Calculated properties

SrTiO3 in P4mm by r2SCAN+SOC (remark: doubtful) => m_e* 0.60 mₑ; vs observed: SrTiO3 (Pm-3m): electron mass = 1.5 mₑ (a cyclotron mass, at a low temperature, by quantum oscillations, on electron-doped single crystals)
HfTiN in Cmmm, #65 by LAK => DOS within ~0.2 eV of E_F 0.409 states/eV per atom